Calculated properties

The Vac_V^× defect in Ti2VC2 (space group No. 12) (30-atom simulation cell, with respect to the elemental phases) was studied in PBEsol, where its formation energy equals 4.15 eV.
MnNiSe3S (space group Cm) was studied in rev-vdW-DF2, where its volume equals 18.2 Å³ per atom.
The V_Ti^× defect (next to 8 Ru) in Ti5Ru8Al3 (space group No. 10) (32 atoms/cell) was studied in r²SCAN, where its density of states within about 0.4 eV of the Fermi level equals 0.630 states/eV per atom.
the (101) ordered Mg0.8Zn0.2In surface (space group No. 123) (12.6 Å slab) was studied in LDA (remark: doubtful: it includes the strain energy of another functional's geometry), where its surface energy equals 0.77 J/m².
the (001) α-YC2 surface (12.3 Å slab) was studied in HSE06, where its calculated band gap equals 0.00 eV. Experiment gives bulk YC2 (I4/mmm) a band gap of 0 eV (a metal, no gap).
Within vdW-DF3-opt1, Pd substituting for Si in fluorite-type CoSi2 (space group Fm-3m) (1 in 32) is found to have a density of states within about 0.4 eV of the Fermi level of 0.404 states/eV per atom.
Within PBEsol, Zr4AsN3 (space group No. 221) is found to have a bulk modulus of 204 GPa.
Within r²SCAN+SOC, the V_Mo^× defect (site 1 of 3) in ordered Ta2W0.5Mo2.5 (space group No. 123) (40 atoms/cell) is found to have a density of states within about 0.4 eV of the Fermi level of 0.638 states/eV per atom.
A (001) film of CoNi (about 8 Å thick ({10-11} on the underlying hexagonal axes), with Fe for the outermost Co) was studied in vdW-DF, where its work function equals 4.74 eV.
The (110) surface of PtAuGa2 (space group Pmc21) (9.3 Å film) was studied in r²SCAN, where its work function equals 4.29 eV.
The (11-20) surface of BaIrSbO6 (space group P312) (10.6 Å film) was studied in HISS, where its largest spin moment on one atom equals 0.602 μB.
Within r²SCAN+rVV10, the Ta_Mo^× defect in Ta2MoSe4Te2 (space group No. 156) (36-atom simulation cell, with respect to the elemental phases) (remark: doubtful: the cells may differ in a second way, such as a distortion that only some of them made, so their differences needn't come from the stated change) is found to have a formation energy of -0.10 eV.